We ran LMBJ on O3SnZn (C2) and found that its calculated energy gap is 2.53 eV. Experiment gives O3SnZn (R-3) an optical gap of 3.7 eV (at an unstated temperature, by optical absorption).
We ran HSE on the point defect Hg_In in AuBaInZn (R3m) (site fraction 1/8) and found that its substitution energy is -0.01 eV.
We ran rev-vdW-DF2 on P substituting for Ge (site 1 of 3) in Si8C5Ge3 (Cm) (1 in 6) and found that its average DOS within approximately ±0.4 eV of the Fermi level is 0.137 states/eV per atom.
When BaPdZnSb2 (P4/nmm) is calculated with GGA-PBEsol, the bulk elastic modulus is 67 GPa.
We ran N12 on the neutral point defect v_K in KO3Ta (R-3) (40-atom supercell, elemental reference states) and found that its E_f is 4.38 eV.
When Al2AsGaP2 (Imm2) is calculated with HSE06@PBE, the calculated energy gap is 2.12 eV.
When the (110) surface plane of Ga2Rh3V (P4/mmm) (film thickness 8.0 Å) is calculated with HSE (remark: doubtful: it includes the strain energy of another functional's geometry), the surface energy γ is 1.82 J/m^2.
We ran r2SCAN+D3(BJ) on the (010) surface plane of InTi5 (Amm2) (film thickness 8.8 Å) and found that its workfunction is 3.33 eV.
When a free-standing 2D crystal of BrHIY (R3m) (3-layer) is calculated with HSE06+D3, the calculated energy gap is 3.95 eV.
When a free-standing 2D crystal of Br6Mg2V (C2/m) (1 monolayer) is calculated with PET-OMat-S+D3(BJ) (machine-learned potential), the cleaving energy is 0.22 J/m^2.
We ran PET-MAD-S 1.6 (machine-learned potential) on CaPb3Cu4As4F4 (I4mm) and found that its bulk elastic modulus is 65 GPa.
When the (010) surface plane of CoGeV (Pnma) (film thickness 3.6 Å) is calculated with GGA-PBEsol, the workfunction is 4.70 eV.
When SnBiSe3 (P21/m) is calculated with GGA-PBEsol, the ΔH_f is -0.34 eV atom⁻¹.
When CScSnZr (P-6m2) is calculated with HSE03, the calculated energy gap is 0.00 eV.
When the (100) surface plane of EuKNaNbO5 (P4/nmm) (film thickness 5.6 Å) is calculated with HSE, the ionization potential (IP) is 6.06 eV.
We ran HSE on the neutral point defect v_Nb in MoNbO4 (I-4m2) (30-atom supercell) (remark: doubtful: the run may have ended in a false, metastable or unconverged electronic or spin state) and found that its average DOS within approximately ±0.4 eV of the Fermi level is 0.295 states/eV per atom.
When AcClS (F-43m) is calculated with r²SCAN, the volume per atom is 29.3 Å³/atom.
When the (010) surface plane of Cu5Sb (C2/m) (film thickness 3.7 Å) is calculated with SevenNet-0 (machine-learned potential), the surface energy γ is 1.03 J/m^2.
We ran r²SCAN on Ni substituting for Si in Si (Ia-3) (1 in 64) and found that its cell parameter a is 6.623 Å, its average bond length at the dopant site (4 nearest neighbors) is 2.270 Å and its relative change in mean atomic volume is -1.081 %.
We ran r²SCAN on Ba6Ge2O (P2_1/c) and found that its cell parameter a is 7.605 Å, its b lattice parameter is 8.147 Å and its cell parameter along the c axis is 13.38 Å.
We ran optPBE-vdW on a thin film exposing the (001) face of AlSe2Y3 (around 13 Å in thickness, indices relative to the ordered structure's axes, outermost Y exchanged for Sc) and found that its average DOS within approximately ±0.2 eV of the Fermi level is 0.280 states/eV per atom.
When the (010) surface of MoAs2 (C2/m) (4.9 Å film) is calculated with HSE, the workfunction is 4.79 eV.
We ran LDA on the point defect Hf_Sc (5-fold site) in O5Sc2Zn2 (R3m) (site fraction 1/8) (remark: doubtful: it includes the strain energy of another functional's geometry) and found that its substitution energy is 1.18 eV.
When AgCRuSc2 (P4/mmm) is calculated with HSEsol, the average DOS within approximately ±0.4 eV of the Fermi level is 0.429 states/eV per atom.
When the point defect Cd_Pd in 1T-PdTe2 (doped with 11.1% cadmium) is calculated with HSE, the average DOS within approximately ±0.4 eV of the Fermi level is 0.419 states/eV per atom.
When Ba4Hg2AsP3 (Cm) is calculated with MS1 (remark: doubtful: it includes the strain energy of another functional's geometry), the enthalpy of mixing ΔH_mix from the Cmc21 end members Ba2HgAs2 and Ba2HgP2 is 0.473 meV atom⁻¹.
When Zr2TiNi (P4mm) is calculated with HSEsol, the average DOS within approximately ±0.2 eV of the Fermi level is 0.855 states/eV per atom and the average v_F is 3.306 10⁵ m/s.
When the (010) surface of Ga4P3Sb (Cm) (4.0 Å film) is calculated with r²SCAN, the calculated lowest direct band-gap energy E_dir is 2.140 eV.
When the neutral point defect v_Cd in CdO2Zn (I-42d) (32-atom supercell, elemental reference states) is calculated with r2SCAN+D3(BJ)-ATM, the E_f is 5.05 eV.
We ran r²SCAN on the (10-10) surface plane of As2In6N3P (P31m) (film thickness 17.3 Å) and found that its mean nearest-neighbor separation is 2.260 Å, its vertical distance between the film's topmost and bottommost nuclei is 16.84 Å and its separation of the closest pair of atoms is 2.067 Å.
We ran MACE-MPA-0 (machine-learned potential) on FePtSb2Ti2 (I-42d) (remark: without LO-TO splitting) and found that its highest-frequency Γ mode without LO–TO splitting is 254 cm⁻¹.
When the (010) surface plane of Ga3NP2 (Imm2) (film thickness 21.9 Å) is calculated with HSE, the calculated lowest direct band-gap energy E_dir is 1.133 eV.